DFT results

At the DFT-r2SCAN level, N₆Nb₅Zr in P6̄m2 shows a cell volume per atom of 10.9 Å3/atom.
According to HISS, Cr₃SSe₅V in P1 has a cell volume per atom of 20.0 Å3/atom.
According to rSCAN, GeHf₂Nb in P4/mmm has a cell volume per atom of 18.8 Å3/atom.
At the PET-OMat-S (machine-learned potential) level, B₂NP in Pmc2₁ (biaxially strained by +2.4% in the (001) plane) shows a cell volume per atom of 9.1 Å3/atom.
According to DFT-PBEsol, As₂PtSr in P2/m has a cell volume per atom of 22.9 Å3/atom.
At the WC level, BiAsO4 in I41/a shows a cell volume per atom of 12.9 Å3/atom. Experiment gives BiAsO4 (I41/a) a volume of 12.58 Å³/atom (diffraction).
According to LDA+SOC, IrRu in P6̄m2 has a cell volume per atom of 13.6 Å3/atom.
At the r2SCAN+rVV10 level, Pt4S5Te3 in P3m1 shows a cell volume per atom of 22.0 Å3/atom.
At the PET-MAD-S 1.6 (machine-learned potential) level, AlN₂W in P3m1 shows a cell volume per atom of 11.0 Å3/atom.
According to DFT (LDA), B1 gallium nitride (ε_[001] = +1%, uniaxial) has a cell volume per atom of 9.2 Å3/atom. In experiments on unstrained GaN (P63mc), the volume is 11.52 Å³/atom (diffraction).
According to DFT (LDA), germanium monosulfide in P3m1 (remark: doubtful: it relaxed to a cell whose proportions differ from the given one's by over 8%) has a cell volume per atom of 21.0 Å3/atom. In the lab, GeS (Pnma) shows a volume of 20.54 Å³/atom (diffraction).
At the DFT (LDA) level, lithium indium telluride in P3̄m1 shows a cell volume per atom of 25.2 Å3/atom.
According to BLYP, Al₂AuTi in P4/mmm has a cell volume per atom of 16.8 Å3/atom.
According to DFT-r2SCAN, Sc2SSe2 in Immm has a cell volume per atom of 23.3 Å3/atom.
At the DFT-r2SCAN level, Sc2Zr3N4 in P-3m1 shows a cell volume per atom of 13.1 Å3/atom.
According to DFT-PBEsol, ordered K₀.₅Na₀.₅NbO₃ in Pm has a cell volume per atom of 12.6 Å3/atom.
According to DFT-r2SCAN, AuAlS2 in C2/c has a cell volume per atom of 19.0 Å3/atom.
According to DFT-PBEsol, SiTaTi in I4/mmm (remark: doubtful: it relaxed to a cell whose proportions differ from the given one's by over 8%) has a cell volume per atom of 15.3 Å3/atom.
At the PET-OMAD-S (machine-learned potential) level, NbRh5 in Cmmm shows a cell volume per atom of 14.0 Å3/atom.
According to DFT-r2SCAN, AgCuN₂O₂Si₂ in Pm has a cell volume per atom of 13.1 Å3/atom.
At the PET-OMAD-S (machine-learned potential) level, SrPtO3 in Cmcm shows a cell volume per atom of 12.3 Å3/atom.
At the DFT-HSE06 level, ordered In₁.₅Ga₀.₅Ge₂O₇ in R3̄m shows a cell volume per atom of 10.2 Å3/atom.
At the DFT-HSE06 level, ordered Ga₀.₂₅Al₀.₇₅As₀.₇₅Sb₀.₂₅ in P3m1 shows a cell volume per atom of 24.5 Å3/atom.
At the DFT-r2SCAN level, CaSnZn in P6₃/mmc shows a cell volume per atom of 25.1 Å3/atom. In experiments on CaSnZn (P63mc), the volume is 23.86 Å³/atom (diffraction).